Computed values

With DFT (PBE), we obtain for substitutional aluminum on the gallium site (Al(Ga)) (site 1 of 3) in tetragonal CoGa₈Lu₂ in P4/mmm, No. 123 (12.5% Al-doped) a unit-cell edge length a of 4.188 Å, a cell parameter along the c axis of 11.01 Å, an average bond length at the dopant site (3 nearest neighbors) of 2.492 Å and a volumetric strain based on volume per atom of -0.462 %.
Calculations on cubic GePb in F4̄3m, No. 216 with DFT (PBE) yield a unit-cell edge length a of 6.429 Å.
Calculations on Ge substituting for Sb (site 1 of 2) in Y4Sb2S3 in P-6m2 (16.7% Ge) with r2SCAN meta-GGA yield a unit-cell edge length a of 8.466 Å, a cell parameter along the c axis of 3.978 Å, an average bond length at the dopant site (6 nearest neighbors) of 2.988 Å and a volumetric strain based on volume per atom of -0.700 %.
With DFT (PBEsol), we obtain for substitutional cerium on the yttrium site (Ce(Y)) in cubic AgCl₆Cs₂Y in Fm3̄m, No. 225 (1 out of 4) a unit-cell edge length a of 10.62 Å, an average bond length at the dopant site (6 nearest neighbors) of 2.703 Å and a volumetric strain based on volume per atom of 1.437 %.
With r2SCAN meta-GGA, we obtain for monoclinic Ge₂Sc₂SeTe₄ in Cm, No. 8 a unit-cell edge length a of 13.18 Å, a cell length b of 5.843 Å and a cell parameter along the c axis of 9.340 Å.
Calculations on Mg3InGaO6 in R3m with DFT (PBEsol) yield a unit-cell edge length a of 3.327 Å and a cell parameter along the c axis of 40.63 Å.
With DFT (PBEsol), we obtain for tetragonal O₄SiZr in I4₁/amd, No. 141 a unit-cell edge length a of 6.618 Å and a cell parameter along the c axis of 5.986 Å. In experiments on it, a = 6.636, c = 5.989 Å (diffraction).
With r2SCAN meta-GGA, we obtain for CuPt-ordered AsIn₂Sb a unit-cell edge length a of 4.480 Å and a cell parameter along the c axis of 21.98 Å.
Calculations on substitutional lithium on the copper site (Li(Cu)) in orthorhombic Al₅CuW₂ in Cmmm, No. 65 (+1.6% (110) epitaxial strain, dopant fraction 1/4) with DFT (PBE) yield a unit-cell edge length a of 5.331 Å, a cell length b of 5.435 Å, a cell parameter along the c axis of 8.382 Å, an average bond length at the dopant site (12 nearest neighbors) of 2.741 Å and a volumetric strain based on volume per atom of 0.024 %.
Calculations on Br substituting for S (site 3 of 4) in TaMo3S8 in P-6m2 (1 in 24) with r2SCAN+D3(BJ) yield a unit-cell edge length a of 3.218 Å, a cell parameter along the c axis of 24.50 Å, an average bond length at the dopant site (3 nearest neighbors) of 2.623 Å and a volumetric strain based on volume per atom of 0.298 %.
Calculations on substitutional chlorine on the oxygen site (Cl(O)) (site 1 of 4) in monoclinic LaO₈Ta₂Y in P2, No. 3 (6.25% Cl-doped) with DFT (PBE) yield a unit-cell edge length a of 5.271 Å, a cell length b of 5.913 Å, a cell parameter along the c axis of 5.520 Å, a ⟨dNN⟩ at the dopant site of 2.422 Å and a volumetric strain based on volume per atom of 6.752 %.
With r2SCAN meta-GGA, we obtain for substitutional aluminum on the silicon site (Al(Si)) in hexagonal C₃Mo₂SiZr₂ in P6₃mc, No. 186 (16.7% Al-doped) a unit-cell edge length a of 3.200 Å, a cell parameter along the c axis of 23.36 Å, an average bond length at the dopant site (6 nearest neighbors) of 2.821 Å and a volumetric strain based on volume per atom of 0.526 %.
With DFT (PBEsol), we obtain for substitutional cadmium on the magnesium site (Cd(Mg)) (site 2 of 3) in monoclinic MgO₂Zn in Cm, No. 8 (1 out of 6) a unit-cell edge length a of 17.04 Å, a cell length b of 3.288 Å, a cell parameter along the c axis of 5.221 Å, an average bond length at the dopant site (4 nearest neighbors) of 2.168 Å and a volumetric strain based on volume per atom of 2.729 %.
Calculations on substitutional tellurium on the bromine site (Te(Br)) in orthorhombic BrSbSe in Pnma, No. 62 (1 out of 8) with DFT (PBEsol) yield a unit-cell edge length a of 8.142 Å, a cell length b of 3.983 Å, a cell parameter along the c axis of 10.46 Å, an average bond length at the dopant site (2 nearest neighbors) of 2.992 Å and a volumetric strain based on volume per atom of -0.167 %.
With DFT (PBE), we obtain for trigonal GePd₆Si₂ in P3, No. 143 a unit-cell edge length a of 6.636 Å and a cell parameter along the c axis of 3.488 Å.
With r2SCAN+D3(BJ), we obtain for Sn3S2Se4 in P-3m1 a unit-cell edge length a of 3.772 Å and a cell parameter along the c axis of 18.46 Å.
With DFT (PBE), we obtain for tetragonal In₂Zn in I4/mcm, No. 140 a unit-cell edge length a of 7.061 Å, a cell parameter along the c axis of 5.601 Å, a volumetric mass density of 7.016 g cm⁻³, a mean nearest-neighbor separation of 2.941 Å and a shortest interatomic distance of 2.801 Å.
Calculations on monoclinic NbO₄Y in P2₁, No. 4 with DFT (PBE) yield a unit-cell edge length a of 5.243 Å, a cell length b of 5.222 Å and a cell parameter along the c axis of 5.427 Å.
Calculations on a sheet of Bi4Sb2Te9 with DFT (PBEsol) yield a unit-cell edge length a of 4.312 Å, a cell length b of 11.40 Å and an out-of-plane distance between the outermost atoms of 7.535 Å.
Calculations on orthorhombic GeSn in Fmmm, No. 69 with DFT (PBE) yield a unit-cell edge length a of 5.511 Å, a cell length b of 6.094 Å, a cell parameter along the c axis of 11.45 Å, a volumetric mass density of 6.610 g cm⁻³, a mean nearest-neighbor separation of 2.727 Å and an average bond length from Sn to its 6 closest atoms of 3.047 Å.
Calculations on rhombohedral NbS₂ in R3̄m, No. 166 with PBE+D3(BJ) yield a unit-cell edge length a of 3.318 Å, a cell parameter along the c axis of 17.78 Å, a volumetric mass density of 4.615 g cm⁻³, a mean nearest-neighbor separation of 2.466 Å and an average spacing between adjacent layers of 5.928 Å. In the lab, NbS2 (rhombohedral, R3m) shows a density of 4.4 g/cm³ (298 K).
Calculations on wurtzite BN (at a (0001) biaxial strain of +1.5%) with DFT (PBEsol) yield a unit-cell edge length a of 2.580 Å and a cell parameter along the c axis of 4.198 Å. Measurements on unstrained BN (wurtzite, P63mc) find a = 2.55 Å (300 K).
Calculations on In3GaAl2N6 in Cm with DFT (PBE) yield a unit-cell edge length a of 12.38 Å, a cell length b of 3.347 Å and a cell parameter along the c axis of 8.028 Å.
Calculations on substitutional phosphorus on the selenium site (P(Se)) (next to 2 Hf and 1 Pt) in monoclinic HfPtS₂Se₂ in Pm, No. 6 (1 out of 8) with r2SCAN+D3(BJ) yield a unit-cell edge length a of 5.938 Å, a cell length b of 3.611 Å, a cell parameter along the c axis of 6.043 Å, an average bond length at the dopant site (3 nearest neighbors) of 2.567 Å and a volumetric strain based on volume per atom of -0.995 %.
With DFT (PBEsol), we obtain for monoclinic Ni₂PdPtSi₄ in Pm, No. 6 a unit-cell edge length a of 5.347 Å, a cell length b of 3.418 Å, a cell parameter along the c axis of 5.800 Å, a volumetric mass density of 8.320 g cm⁻³, a mean nearest-neighbor separation of 2.321 Å and a lattice parameter β (conventional cell) of 90.05 °.
With r2SCAN meta-GGA, we obtain for orthorhombic TaW in Cmme, No. 67 a unit-cell edge length a of 3.227 Å, a cell length b of 4.621 Å, a cell parameter along the c axis of 9.068 Å, a volumetric mass density of 17.92 g cm⁻³, a mean nearest-neighbor separation of 2.741 Å and a shortest interatomic distance of 2.701 Å.
Calculations on Mg3Sc in Pm-3m with DFT (PBEsol) yield a unit-cell edge length a of 4.480 Å, a volumetric mass density of 2.176 g cm⁻³, a mean nearest-neighbor separation of 3.168 Å and a shortest interatomic distance of 3.168 Å.
With r2SCAN meta-GGA, we obtain for substitutional boron on the carbon site (B(C)) in tetragonal CGeSi₂ in P4̄m2, No. 115 (25% B-doped) a unit-cell edge length a of 3.428 Å, a cell parameter along the c axis of 5.213 Å, an average bond length at the dopant site (4 nearest neighbors) of 2.012 Å and a volumetric strain based on volume per atom of 1.615 %.
Calculations on substitutional oxygen on the nitrogen site (O(N)) (site 4 of 4) in trigonal InN₃Sc₂ in P3̄m1, No. 164 (4.17% O-doped) with DFT-LDA yield a unit-cell edge length a of 3.183 Å, a cell parameter along the c axis of 15.53 Å, an average bond length at the dopant site (6 nearest neighbors) of 2.333 Å and a volumetric strain based on volume per atom of -0.106 %.
With DFT (PBE), we obtain for monoclinic GaN₈Si₅ in Pm, No. 6 (pair in the close arrangement) a unit-cell edge length a of 7.757 Å, a cell length b of 5.913 Å, a cell parameter along the c axis of 7.817 Å and a shortest Ga···Ga pair distance d_min of 2.957 Å.
With DFT (PBEsol), we obtain for substitutional antimony on the silicon site (Sb(Si)) (site 5 of 8) in trigonal Ge₃Si₈Sn in P3m1, No. 156 (1 out of 24) a unit-cell edge length a of 3.957 Å, a cell parameter along the c axis of 19.60 Å, an average bond length at the dopant site (4 nearest neighbors) of 2.623 Å and a volumetric strain based on volume per atom of 1.846 %.
Calculations on epsilon-Au₃In with DFT (PBEsol) yield a unit-cell edge length a of 4.711 Å, a cell length b of 5.927 Å, a cell parameter along the c axis of 5.127 Å, a volumetric mass density of 16.37 g cm⁻³, a mean nearest-neighbor separation of 2.899 Å and a shortest interatomic distance of 2.895 Å. When Au3In (Pmmn) is measured, a = 4.746, b = 5.864, c = 5.168 Å (X-ray diffraction, on the paper's own axes).